Simulation summary

According to WC, a (110)-oriented surface of CsCl-type PdCu (thickness t = 6.4 Å) has a calculated bandgap energy of 0.00 eV. As measured, bulk PdCu (Pm-3m) has a band gap of 0 eV (metallic, no gap).

At the DFT-PBEsol level, a neutral aluminum vacancy (V_Al) (site 1 of 3) in Al6P5N (P31m) (36-atom cell, μ_i = μ_i(pure element)) (remark: doubtful: it includes the strain energy of another functional's geometry) shows an E_form of 4.58 eV.

According to HSEsol, an isolated sheet of GeBiSbTe4 (R3m) (2 monolayers) (remark: doubtful) has an ionization energy of 5.11 eV.

According to HSE06@PBE, an isolated sheet of InGaS2 (R3m) (4 monolayers) (remark: doubtful) has an ionization energy of 5.55 eV.

According to DFT-r2SCAN, the (11-20) surface of CuPt-ordered GaInAs2 (R3m) (6.2 Å film) has a calculated bandgap energy of 0.62 eV. Experiment gives Ga0.5In0.5As (alloy, F-43m) a band gap of 0.72 eV (polycrystal, 300 K, direct, n = 5e16 to 2.5e18 cm-3, photoconductivity).

At the DFT-PBEsol level, Si5GeN8 (R-3m) shows an E_mix (ref. Ge3N4 and Si3N4, both Fd-3m) of 33.72 meV per atom.

At the DFT (LDA) level, Br substituting for Se (site 3 of 3) in Ta2SSe3 (P3m1) (1 in 12) (remark: doubtful: it includes the strain energy of another functional's geometry) shows a substitutional energy of -0.83 eV.

According to DFT-PBE, a (100)-oriented surface of NiZnSn8 (C222) (thickness t = 9.7 Å) has an avg. NN distance r_NN of 2.672 angstrom, a separation of the film's two opposite outermost atomic planes of 8.892 angstrom and a minimum distance between any two atoms of 2.584 angstrom.

According to vdW-DF-C09, niobium at the zirconium position (Nb_Zr) in C15 ZrV2 (1/8 substitution) (remark: doubtful: it includes the strain energy of another functional's geometry) has a substitutional energy of -0.17 eV.

According to DFT-PBEsol, a (10-10)-oriented surface of 2H-Ge (H-terminated 3.5 Å slab) has an ionization energy of 4.78 eV.

At the DFT (LDA) level, selenium at the phosphorus position (Se_P) (3-fold site) in Al5BN4P2 (P3m1) (1/8 substitution) shows a density of states within about 0.4 eV of the Fermi energy of 0.121 states/eV per atom.

At the DFT-PBEsol level, ZrWC (P3m1) shows a density of states within about 0.4 eV of the Fermi energy of 0.578 states/eV per atom.

According to DFT-PBE, a (100) surface slab of WMoSi4 (~8 Å thick ({001} of the parent tetragonal lattice), outermost Si replaced by As) has an avg. NN distance r_NN of 2.631 angstrom, a distance between the outermost atomic planes of 6.847 angstrom and a distance from a substituted site to the nearest host atom in the film of 2.696 angstrom.

According to DFT-PBE, a neutral arsenic-on-aluminum antisite (As_Al) (next to 2 As and 2 Sb) in In2Al2AsSb3 (Pmm2) (calculated in a cell of 32 atoms) has an average nearest-neighbor outward relaxation at the defect site of 0.101 angstrom and a max. displacement of host atoms of 0.247 angstrom.

According to PBEsol+D3, an isolated sheet of SiS2 (P21/c) (2 monolayers) has a calculated smallest direct gap of 3.224 eV.

At the DFT-PBEsol level, ScAlO3 (R3c) shows an a-axis length of 5.073 angstrom and a c-axis lattice parameter of 13.20 angstrom.

At the MACE-MPA-0+D3(BJ) (machine-learned potential) level, tetragonal perovskite SrHfO3 shows a formation energy per atom of -3.65 eV per atom. As measured, SrHfO3 (monoclinic) has a formation enthalpy of -1827 kJ/mol.

At the DFT (LDA) level, a (11-20)-oriented surface of ScZnAlO4 (R3m) (thickness t = 4.8 Å) shows an avg. NN distance r_NN of 1.854 angstrom, a separation of the film's two opposite outermost atomic planes of 3.352 angstrom and a minimum distance between any two atoms of 1.765 angstrom.

According to PET-MAD-S 1.6+D3(BJ) (machine-learned potential), the (110) surface of chalcopyrite CuGaSe2 (I-42d) (7.9 Å film) has an E_surf of 0.59 J m-2.

According to DFT (LDA), a (0001)-oriented surface of InCu3O2 (R-3m) (thickness t = 13.0 Å) has an electron affinity (EA) of 4.23 eV.

At the PET-MAD-S 1.6 (machine-learned potential) level, Zr2Au3In3 (P-4m2) shows an atomic volume of 20.0 Å^3/atom.

According to DFT-PBEsol, a (11-20)-oriented surface of GdY2N3 (P-3m1) (thickness t = 3.4 Å) has a maximum site-projected spin moment of 6.773 μB.

According to DFT-r2SCAN, a (11-20)-oriented surface of layered LiNbO2 (thickness t = 4.3 Å) has an E_surf of 2.37 J m-2.

According to DFT-PBEsol, AlIn3AsSb3 (R3m) has a bulk modulus B_0 of 47 GPa.

At the DFT-PBEsol level, a neutral Te vacancy (site 2 of 3) in a sheet of Bi4SeTe5 (20-atom cell, from the pure elements) shows an E_form of 1.24 eV.

At the PET-OMat-S (machine-learned potential) level, a (001)-oriented surface of cubic ScN (thickness t = 4.5 Å) shows an E_surf of 1.12 J m-2.

At the DFT-PBEsol level, FeCoPtNi (Pmmm) (-1% biaxial strain in the (001) plane, {001} in the parent tetragonal cell) shows a density of states within about 0.4 eV of the Fermi energy of 0.840 states/eV per atom, a spin polarisation in the vicinity of the Fermi level of -42.37 % and a maximum site-projected spin moment of 2.862 μB.

At the WC level, an isolated sheet of SnPtSe3S (remark: doubtful: it includes the strain energy of another functional's geometry) shows a formation energy per atom of -0.38 eV per atom.

At the AM05 level, an isolated sheet of Pt3S2Se4 (remark: doubtful: the run may have ended in a false, metastable or unconverged electronic or spin state) shows a density of states within about 0.4 eV of the Fermi energy of 0.969 states/eV per atom.

At the DFT-PBEsol level, a (11-20)-oriented surface of Ga2Al3Sb5 (Cm) (thickness t = 4.3 Å) shows an electron affinity (EA) of 3.78 eV.

According to DFT-PBEsol, a (11-20)-oriented surface of GaAlO3 (R3m) (thickness t = 6.2 Å) has an avg. NN distance r_NN of 1.828 angstrom, a separation of the film's two opposite outermost atomic planes of 5.850 angstrom and a minimum distance between any two atoms of 1.704 angstrom.

According to DFT-PBE, zinc at the aluminum position (Zn_Al) in MnAl2O4 (I41/amd) (1/8 substitution) has an a-axis length of 5.876 angstrom, a c-axis lattice parameter of 8.224 angstrom, an average nearest-neighbor distance at the 6-coordinate dopant site of 2.118 angstrom and a lattice volume change on a per-atom basis of 0.734 %.